Calculated properties

When Ta2VN3 [P-6] (-0.75% biaxial strain in the (0001) plane) is calculated with DFT-LDA, the strain normal to the (0001) plane is 0.351 %.

We ran r2SCAN+D3(BJ)-ATM on MgZnO2 [P-3m1] (-1.2% uniaxial strain along [11-20]) and found that its theoretical smallest direct gap is 2.650 eV. As measured, MgZnO2 (alloy, P63mc) has a band gap of 4.5 eV (film).

When the hafnium niobium nitride HfNb₃N₄ [C2/c] is calculated with PET-OMat-S (machine-learned potential), the volume is 11.1 Å³/atom.

When a sheet of SnPt2S2Te3Se (+2.4% uniaxial strain along a shortest lattice vector, other dimensions held) is calculated with vdW-DF-cx (remark: doubtful), the ionization potential is 5.44 eV.